r²SCAN+U gives Co(VO)$_{2}$(PO$_{4}$)$_{2}$ (P2$_{1}$/c, no. 14) a volume of 11.4 Å³ per atom.

r²SCAN+U gives Ag$_{2}$ZnMnO$_{4}$ (silver zinc manganese oxide) (P2/m, no. 10) a volume of 12.0 Å³ per atom.

r2SCAN gives AgZn$_{2}$BO$_{4}$ (I$\bar{4}$2m, no. 121) a volume of 10.4 Å³ per atom.

r2SCAN predicts that CaCu$_{3}$Pt$_{4}$O$_{12}$ (calcium copper platinum oxide) (Im$\bar{3}$, no. 204) has a volume of 10.6 Å³ per atom. Measurements on it find a volume of 10.50 Å³/atom (diffraction).

r2SCAN predicts that Ba(AsF$_{6}$)$_{2}$ (Pm$\bar{3}$m, no. 221) has a volume of 17.2 Å³ per atom.

r2SCAN gives Ca$_{5}$CuO$_{6}$ (calcium copper oxide) (C2/m, no. 12) a volume of 13.1 Å³ per atom.

r2SCAN predicts that V$_{4}$GaC$_{3}$ (vanadium gallium carbide) (P6$_{3}$/mmc, no. 194) has a volume of 10.3 Å³ per atom.

r²SCAN+rVV10 gives Sb4Te3Se3 (Cm) a volume of 30.1 Å³ per atom.

r2SCAN predicts that CsDyMo2O8 (P2/c) has a volume of 16.1 Å³ per atom.

r2SCAN gives CaHfO$_{3}$ (calcium hafnium oxide) (Imma, no. 74) a volume of 12.9 Å³ per atom.

r2SCAN predicts that Zr6CoAs2 (P-62m) has a volume of 19.4 Å³ per atom.

r2SCAN gives La$_{3}$CoInS$_{7}$ (lanthanum cobalt indium sulfide) (P6$_{3}$, no. 173) a volume of 23.6 Å³ per atom. Experiment gives La3CoInS7 (P63) a volume of 23.24 Å³/atom (173 K, diffraction).

r2SCAN predicts that NaGeTaO$_{5}$ (C2/c, no. 15) has a volume of 12.8 Å³ per atom. Measurements on NaGeTaO5 (C2/c) find a volume of 12.75 Å³/atom (diffraction).

r²SCAN+rVV10 predicts that Cs2LiLuCl6 (Fm-3m) has a volume of 27.4 Å³ per atom.

r²SCAN+rVV10 gives SrAl2Se2S2 (Cccm) a volume of 24.9 Å³ per atom.

r2SCAN predicts that C14 Laves phase TaCo$_{2}$ has a volume of 12.8 Å³ per atom. In experiments on TaCo2 (Fd-3m), the volume is 12.59 Å³/atom (diffraction).